With hybrid DFT (HSE06), we obtain for rhombohedral double perovskite Ba2BiSbO6 a theoretical smallest valence-to-conduction band gap at the same k-point of 3.823 eV.
Calculations on CaSrO4 in I422 (+3% uniaxial strain along [001]) with HSE06@PBE yield a theoretical smallest valence-to-conduction band gap at the same k-point of 4.868 eV.
With GW (G0W0 from LDA), we obtain for wurtzite GaP in P63mc a theoretical smallest valence-to-conduction band gap at the same k-point of 2.094 eV. As measured, GaP (P63mc) has a band gap of 2.19 eV (nanostructure, film, 10 K, photoluminescence excitation).
Calculations on Cd3MgZn2O6 in P31m (+1% [11-20] uniaxial strain, lateral dimensions fixed) with PBE0@PBE yield a theoretical smallest valence-to-conduction band gap at the same k-point of 2.463 eV.
Calculations on Na2TiWO6 in R3 (ε_[11-20] = -1.5%, uniaxial) with revPBE yield a theoretical smallest valence-to-conduction band gap at the same k-point of 2.149 eV.
Calculations on Sn3S5Se in P3m1 (under biaxial strain of -2.25% in the (0001) plane, other dimensions fixed) with HSE06@PBE yield a theoretical smallest valence-to-conduction band gap at the same k-point of 1.923 eV.
Calculations on zinc-blende ZnS in F-43m (-0.8% uniaxial strain along [001]) with GW (G0W0 from PBE) yield a theoretical smallest valence-to-conduction band gap at the same k-point of 3.111 eV. Experimentally, unstrained ZnS (zinc blende, F-43m) has a band gap of 3.68 eV (direct, bulk).
Calculations on GaAlO3 in Cm ((001)-plane biaxial strain: +1.5%) with mBJ yield a theoretical smallest valence-to-conduction band gap at the same k-point of 5.218 eV. Measurements on GaAlO3 (alloy, R-3c) find a band gap of 6.45 eV (film, XPS energy-loss onset).
With HSE06@PBE, we obtain for orthorhombic MgGeN2 a theoretical smallest valence-to-conduction band gap at the same k-point of 4.093 eV. As measured, MgGeN2 (Pna21) has a band gap of 4.28 eV (film, optical transmittance).
With DFT-PBEsol, we obtain for MgYGaSnN4 in Pm (on the lattice of MgInGaSnN4) a theoretical smallest valence-to-conduction band gap at the same k-point of 1.050 eV.
With DFT (r2SCAN), we obtain for Cd2SSe in P-6m2 a theoretical smallest valence-to-conduction band gap at the same k-point of 0.708 eV.
With hybrid DFT (HSE06), we obtain for WMoO6 in P4212 a theoretical smallest valence-to-conduction band gap at the same k-point of 1.618 eV.
With DFT (LDA), we obtain for SnSi5C6 in P3m1 a theoretical smallest valence-to-conduction band gap at the same k-point of 2.443 eV.
Calculations on rock-salt NaBr in Fm-3m (+1.5% biaxial strain in the (111) plane) with DFT-PBE yield a theoretical smallest valence-to-conduction band gap at the same k-point of 3.962 eV. As measured, unstrained NaBr (Fm-3m) has a band gap of 7.1 eV.
Calculations on BaAl2SnO6 in R32 with r2SCAN+rVV10 yield a theoretical smallest valence-to-conduction band gap at the same k-point of 0.721 eV.
Calculations on Zn5Ge3O8 in Cm with rev-vdW-DF2 yield a theoretical smallest valence-to-conduction band gap at the same k-point of 0.508 eV.
With DFT (r2SCAN), we obtain for TlAsS2 in R-3m a theoretical smallest valence-to-conduction band gap at the same k-point of 0.684 eV. In experiments on TlAsS2 (lorandite, P21/c), the band gap is 1.8 eV.
Calculations on AgNO3 in R-3c (on the lattice of NaNO3) with HSE06@PBE yield a theoretical smallest valence-to-conduction band gap at the same k-point of 3.141 eV.
With GW (G0W0 from PBE), we obtain for CaTiO3 in Amm2 a theoretical smallest valence-to-conduction band gap at the same k-point of 4.645 eV. As measured, CaTiO3 (orthorhombic perovskite, Pnma) has a smallest direct gap of 3.5 eV (Gamma-Gamma, approximate).
Calculations on LaSiGeTaO8 in I-4m2 ((100)-plane biaxial strain: +1.5%) with DFT-PBE yield a theoretical smallest valence-to-conduction band gap at the same k-point of 2.973 eV.
Calculations on InAl5As6 in P3m1 with GW (G0W0 from PBE) yield a theoretical smallest valence-to-conduction band gap at the same k-point of 1.930 eV.
Calculations on stannite Ag2ZnSnS4 with hybrid DFT (HSE06) yield a theoretical smallest valence-to-conduction band gap at the same k-point of 1.206 eV.
Calculations on Ge4SSe2Te in Pm (+0.5% biaxial strain in the (001) plane) with PW91 yield a theoretical smallest valence-to-conduction band gap at the same k-point of 0.692 eV.
With hybrid DFT (HSE06), we obtain for altaite (PbTe) a theoretical smallest valence-to-conduction band gap at the same k-point of 1.086 eV. As measured, it has a smallest direct gap of 0.32 eV (rocksalt, 300 K, direct).